Simulation summary

## Ba3Ga4Si2 [C2/m, monoclinic], point defect Cu_Si, 1/6 substitution
r²SCAN results
lattice constant a: 12.66 Å
lattice constant b: 4.337 Å
lattice constant c: 9.053 Å
mean distance from the doped site to its 3 nearest neighbours: 2.450 Å
change in volume per atom: 0.478 %

## CsPO2H2 [Pnma], Sb substituting for P, 1 in 8
HSE06 results
lattice constant a: 8.652 Å
lattice constant b: 6.739 Å
lattice constant c: 8.191 Å
mean distance from the doped site to its 4 nearest neighbours: 1.775 Å
change in volume per atom: 1.295 %

## silver aluminum disulfide [P3m1, trigonal]
r²SCAN results
lattice constant a: 3.513 Å
lattice constant c: 6.848 Å
lab value: a = 3.5, c = 6.84 Å (diffraction)

## digallium pentatelluride [I4/m, tetragonal]
r²SCAN results
lattice constant a: 8.145 Å
lattice constant c: 6.916 Å
lab value: a = 7.913, c = 6.848 Å (X-ray diffraction)